{"formula": "LaAcMg4", "sg": "F-43m", "xc": "r²SCAN", "density [g cm⁻³]": 4.36, "decomposition energy (negative if stable) [meV/atom]": 1, "cohesive energy [eV per atom]": 2.53, "electronic density of states at the Fermi level N(EF) [per eV per atom]": 0.75}
{"formula": "orthorhombic Ga₄SbAs₃", "sg": "#26", "xc": "r2SCAN+rVV10", "V/N [Å³ per atom]": 23.9}
{"formula": "Si: the Si(001) surface with 1 B, 1 P, 1 Si and 1 H added, structure a87fff", "xc": "r²SCAN", "energy relative to the starting structure [eV]": -0.35}
{"formula": "cubic perovskite strontium manganite", "case": "neutral O vacancy, O-rich", "xc": "r²SCAN", "defect formation enthalpy ΔHf [eV]": 2.45}
{"formula": "trigonal Sn₃Ti₅C₃", "sg": "#156", "xc": "r²SCAN", "remark": "the magnetic order is undecided", "highest magnetic moment on any atom [μ_B]": 0.06, "magnetization [T]": 0.02, "absolute value of the spin polarization at EF [%]": 4, "lowest energy among non-FM spin configurations, referenced to FM [meV per magnetic atom]": 2}
{"formula": "trigonal CdCuI₃", "sg": "#162", "case": "(0001) surface plane", "xc": "r2SCAN+rVV10", "ionization energy [eV]": 5.68}
{"formula": "Mo Σ5(310) STGB with B–Be co-segregation", "xc": "PBE", "interfacial energy of the grain boundary [J m⁻²]": -1.06, "embrittling potency [eV per solute]": -0.638, "segregation energy of the most weakly bound solute [eV]": -1.88, "grain-boundary expansion eGB [Å]": 0.516}
{"formula": "cubic PtBa₂", "sg": "#225", "case": "(211) surface plane", "xc": "PBE", "specific surface energy [J m⁻²]": 0.42}
{"formula": "Ti on As on 1-plane Si on Ge(110)", "xc": "Our DFT code (LDA)", "electron Schottky barrier [eV]": 0.906, "ideal work of separation [J m⁻²]": 2.25}
{"formula": "beta-beryllium", "case": "(110) surface plane", "xc": "r²SCAN", "specific surface energy [J m⁻²]": 0.95, "measured": "Be (hcp, P63/mmc): mean surface energy = 1 J/m²"}
{"formula": "monoclinic lanthanum sulfide bromide", "sg": "#14", "xc": "r2SCAN+D4", "magnetic moment [μB/atom]": 0.00}
{"formula": "Pt(100)|MgO|NiO|MgO at +1% strain", "xc": "VASP (PBE+U)", "workfunction [eV]": 3.53, "E_order [meV]": 68.4, "film stress–thickness product [N/m]": -11.1, "ideal work of separation [J m⁻²]": 0.705}
{"formula": "orthorhombic potassium hydroxide", "sg": "#36", "xc": "r2SCAN+rVV10", "density [g cm⁻³]": 2.35, "measured": "KOH (α, P21/m): density = 2.12 g/cm³ (298 K)"}
{"formula": "10 µm thick 2H-GaN layer with a doping concentration of 2 × 10¹⁵ cm⁻³", "xc": "VASP (mBJ)", "breakdown voltage [V]": 2150, "electron drift velocity at breakdown [10⁷ cm/s]": 0.981}
{"formula": "fourfold-coordinated F next to Si in HfO₂ at Δμ(O) = −1 eV", "xc": "Our DFT code (r2SCAN, Freysoldt)", "thermal ionization energy of the first trapped electron [eV]": 0.853, "optical depth of the first trapped electron [eV]": 2.91}
{"formula": "magnesium-doped InP with a dopant concentration of 10^17.05 cm⁻³, grown at 800 °C and anion share 0.7", "xc": "VASP (PBEsol)", "log10 hole carrier concentration (cm-3)": 17.03, "acceptor level above the valence band maximum [eV]": 0.0331, "common logarithm of the solubility per cubic centimeter": 18.86, "supersaturation in energy terms [eV]": -0.449}
{"formula": "rhombohedral InRh₃Ba₂", "sg": "#166", "case": "(10-11) surface plane", "xc": "r²SCAN", "specific surface energy [J m⁻²]": 0.69}
{"formula": "orthorhombic antiperovskite Ba₃SiO", "xc": "r²SCAN", "V/N [Å³ per atom]": 30.9}
{"formula": "beryllium-doped GaAs with a dopant concentration of 10^15.9 cm⁻³, grown at 900 °C and anion share 0.8", "xc": "VASP (PBEsol with hybrid band edges)", "log10 hole carrier concentration (cm-3)": 13.70, "log10 of the compensating charge density in e/cm³": 16.07, "common logarithm of the solubility per cubic centimeter": 20.23, "supersaturation in energy terms [eV]": -1.78}
{"formula": "orthorhombic NiNb₃Si₃", "sg": "#71", "xc": "r²SCAN", "V/N [Å³ per atom]": 14.8}
{"formula": "orthorhombic cesium tetrachlorozincate", "sg": "#62", "xc": "r²SCAN", "V/N [Å³ per atom]": 33.6}
{"formula": "tetragonal CdBa₂Cl₂F₄", "sg": "#139", "xc": "r2SCAN+rVV10", "magnetic moment [μB/atom]": 0.00}
{"formula": "triclinic Nb₂K₈O₉", "sg": "#2", "case": "native O interstitial", "xc": "r²SCAN", "binding energy of a single interstitial O atom [eV]": 0.94, "relaxation volume of one O interstitial [Å^3]": 11.9, "Δμ_tot of the cell upon incorporation of a single O atom [μ_B]": 0.00}
{"formula": "CsCdBr3", "sg": "P63/mmc", "xc": "HSE06", "computed lowest direct bandgap [eV]": 4.12, "measured": "optical gap = 4.1 eV (experimental value quoted from earlier work)"}
{"formula": "rhombohedral MoTaC₂", "sg": "#166", "xc": "r2SCAN+rVV10", "formation energy per atom [eV per atom]": -0.30}
{"formula": "30 nm thick Ge layer doped with 1×10²⁰ cm⁻³ P on a substrate with 1×10¹⁶ cm⁻³ Ga after annealing for 0.1 s at 780 °C", "xc": "VASP (LDA)", "active surface dopant concentration Ns [10¹⁹ cm⁻³]": 6.41}
{"formula": "tetragonal Cu₂ErGe₂", "sg": "#139", "xc": "r²SCAN", "density [g cm⁻³]": 8.91, "decomposition energy (negative if stable) [meV/atom]": -23, "electronic density of states at the Fermi level N(EF) [per eV per atom]": 0.20}
{"formula": "cubic Ca₃SiO", "sg": "#221", "case": "(110) surface plane", "xc": "r2SCAN+rVV10", "specific surface energy [J m⁻²]": 1.00}
{"formula": "tetragonal lithium aluminum hydride", "sg": "#88", "xc": "rev-vdW-DF2", "computed VBM–CBM gap [eV]": 4.07}
{"formula": "cubic magnesium peroxide", "case": "compare: mixture", "xc": "PBEsol against the same mixture", "PBEsol energy relative to the mixture of competing phases [meV/atom]": 93}
{"formula": "HgIn2Se4", "sg": "I-42m", "xc": "r²SCAN", "formation energy per atom [eV per atom]": -0.60}
{"formula": "orthorhombic Cu₄Nd₃Si₄", "sg": "#71", "xc": "r²SCAN", "remark": "4f moments left out", "magnetic moment [μB/atom]": 0.00}